Calculated properties

Calculations on RuCoSi2 (P2_1) with PBEsol yield a density of states within about 0.2 eV of the Fermi level of 0.566 states/eV per atom, a spin polarisation near the Fermi level of -13.15 % and a largest spin moment on one atom of 0.593 μB.

With PBEsol, we obtain for W2Mo (Fmmm) a density of states within about 0.2 eV of the Fermi level of 0.491 states/eV per atom and a mean Fermi velocity of 7.861 10⁵ m/s.

With r2SCAN+rVV10, we obtain for a (100)-oriented surface of NbMoAs4 (C2/m) (film thickness 16.8 Å) a density of states within about 0.2 eV of the Fermi level of 0.447 states/eV per atom.

Calculations on a thin (110)-oriented layer of InTe (approximately 11 Å thick, with Cd on the outermost In sites) with PBE (remark: doubtful) yield a density of states within about 0.2 eV of the Fermi level of 0.406 states/eV per atom.

Calculations on a (10-10)-oriented surface of ordered W0.5Mo0.5N (P-3m1) (film thickness 9.8 Å) with r2SCAN+D3(BJ) yield a density of states within about 0.2 eV of the Fermi level of 0.371 states/eV per atom.

Calculations on NiCu (P-6m2) with PBEsol (remark: doubtful) yield a density of states within about 0.2 eV of the Fermi level of 0.834 states/eV per atom.

Calculations on ZrTe2 (P-3m1) with PBEsol yield a density of states within about 0.2 eV of the Fermi level of 0.344 states/eV per atom and a mean Fermi velocity of 5.508 10⁵ m/s.

Calculations on a (100)-oriented surface of PtAl2 (I4/mcm) (film thickness 6.1 Å) with PBEsol (remark: doubtful) yield a density of states within about 0.2 eV of the Fermi level of 0.483 states/eV per atom.

With PBEsol, we obtain for the (110) surface of BeFeCoSi (F-43m) (9.4 Å film) (remark: doubtful) a density of states within about 0.2 eV of the Fermi level of 0.776 states/eV per atom.

With LDA, we obtain for a (110)-oriented surface of CsCl-type TaW (film thickness 11.5 Å) a density of states within about 0.2 eV of the Fermi level of 0.802 states/eV per atom.

Calculations on a (001)-oriented surface of MgAg2 (Cmcm) (film thickness 4.8 Å) with r2SCAN yield a density of states within about 0.2 eV of the Fermi level of 0.401 states/eV per atom.

As measured, Co (cubic close-packed (fcc), nanocrystalline, Fm-3m) has an ordered moment of 1.8 μB (film, 21.6 nm, for Co, 300 K, SQUID magnetometry). Calculations on Co (Fm-3m) with PBEsol yield a density of states within about 0.2 eV of the Fermi level of 1.125 states/eV per atom, a mean Fermi velocity of 3.856 10⁵ m/s, a spin polarisation near the Fermi level of -73.22 % and a largest spin moment on one atom of 1.707 μB.

Calculations on a (100)-oriented surface of IrCoGeSi (P2_1) (film thickness 9.3 Å) with r2SCAN yield a density of states within about 0.2 eV of the Fermi level of 0.744 states/eV per atom.

Calculations on TiRhCoAl (P4mm) with RPBE yield a density of states within about 0.2 eV of the Fermi level of 0.635 states/eV per atom and a mean Fermi velocity of 2.650 10⁵ m/s.

With PBE+D3(BJ), we obtain for MnFeSeTe (Pmm2) a density of states within about 0.2 eV of the Fermi level of 0.506 states/eV per atom, a mean Fermi velocity of 3.697 10⁵ m/s, a spin polarisation near the Fermi level of 24.00 % and a largest spin moment on one atom of 2.163 μB.

With r2SCAN, we obtain for a (11-20)-oriented surface of W2CO (P3m1) (film thickness 4.4 Å) (remark: doubtful) a density of states within about 0.2 eV of the Fermi level of 0.289 states/eV per atom.